DFT results

RbLiF2 in C2/c, No. 15, +2.4% uniaxial strain parallel to [100] | PBE+D3(BJ) | mean electron mass 0.54 m_e
W3MoS4Se4 in Pm, No. 6, +0.75% uniaxial strain parallel to [010] | DFT (PBE) (remark: doubtful) | mean electron mass 0.66 m_e
YSeH in P-6m2, No. 187, +1.5% biaxial strain parallel to (0001), zero out-of-plane strain | mBJ+SOC | mean electron mass 0.32 m_e
PbCd5S2Se4 in Cm, No. 8, +1.5% uniaxial strain parallel to [010] | GLLB-SC | mean electron mass 0.23 m_e
WMo2S6 in Cm, No. 8, under biaxial strain of +1.5% in the (001) plane | GFN1-xTB (tight binding) (remark: doubtful) | mean electron mass 0.70 m_e
cubic SrTiO3 in Pm-3m, +2% biaxial strain in the (001) plane | DFT-LDA | mean electron mass 0.55 m_e; vs observed: SrTiO3 (Pm-3m): electron mass = 1.5 mₑ (a cyclotron mass, at a low temperature, by quantum oscillations, on electron-doped single crystals)
Ge2STe in Pm, No. 6 | DFT (PBE) | mean electron mass 0.23 m_e
Ag4FCl3 in P4/mmm, No. 123, +1% biaxial strain parallel to (110), zero out-of-plane strain | DFT (PBEsol) | mean electron mass 0.28 m_e
W3MoO12 in I4mm, No. 107, under biaxial strain of -2.4% in the (001) plane | PW91 (remark: doubtful: the gap is so narrow that the bands may be inverted) | mean electron mass 0.23 m_e
Sn3SSe5 in R3 | PBE+D3 | mean electron mass 0.28 m_e
Cd5SeTe4 in R3m, No. 160 | optB88-vdW | mean electron mass 0.05 m_e
Al3InN4 in I4/mmm | DFT-LDA (remark: doubtful) | mean electron mass 0.33 m_e
YScAl2O6 in P-3m1, No. 164 | DFT (r2SCAN) | mean electron mass 0.44 m_e
Na3LiI4 in P-43m, No. 215 | DFT (r2SCAN) | mean electron mass 0.36 m_e
HfSnS3Se in P3m1, No. 156, +1.2% uniaxial strain parallel to [1-100] | optB88-vdW (remark: doubtful) | mean electron mass 0.46 m_e
GaAl5N6 in R3, No. 146 | DFT (PBE) | mean electron mass 0.28 m_e
AlSiGeTaO8 in I-4m2, No. 119, under biaxial strain of +1% in the (001) plane | GLLB-SC | mean electron mass 1.28 m_e
cadmium pyroborate (Cd2B2O5) in P-1, No. 2 | DFT (PBE) | mean electron mass 0.43 m_e
Mg3GeO4 in C2/m | rev-vdW-DF2 | mean electron mass 0.84 m_e
CdZn3S3Se in Pm | DFT (PBEsol) | mean electron mass 0.14 m_e
CuGaCl4 in P2/m, No. 10 | PBEsol+D3(BJ) | mean electron mass 0.65 m_e
KLaZr2O6 in Amm2 | DFT (PBEsol) (remark: doubtful) | mean electron mass 0.70 m_e
MgMnTe2 in Cm, No. 8 | DFT (PBEsol) | mean electron mass 1.25 m_e
h-boron nitride, -3% uniaxial strain parallel to [11-20] | GFN1-xTB (tight binding) | mean electron mass 0.71 m_e
zirconium titanate (ZrTiO4) in Pmmm, No. 47, uniaxial strain ∥ [001]: +2%, transverse dimensions constant | DFT (r2SCAN) (remark: doubtful) | mean electron mass 1.17 m_e
InSc2BN4 in P3m1, No. 156 | DFT (r2SCAN) | mean electron mass 0.29 m_e
Pb3HfF10 in Pmmm, No. 47 | DFT-LDA | mean electron mass 0.43 m_e
Al4P2AsSb in Cm, No. 8 | DFT-LDA (remark: doubtful) | mean electron mass 0.31 m_e
TlCu2Br3 in Cmcm, No. 63, lattice parameters set to CsCu2Br3 values | DFT (PBE) (remark: doubtful) | mean electron mass 0.36 m_e
ZnV2O6 in C2, +0.75% biaxial strain in the (001) plane | DFT (PBEsol) (remark: doubtful) | mean electron mass 3.82 m_e
lanthanum lutetium oxide (LaLuO3) in R-3c, No. 167 | PW91 (remark: doubtful) | mean electron mass 4.52 m_e
tetragonal lanthanum oxychloride, under biaxial strain of +3% in the (100) plane | DFT (PBE) | mean electron mass 1.03 m_e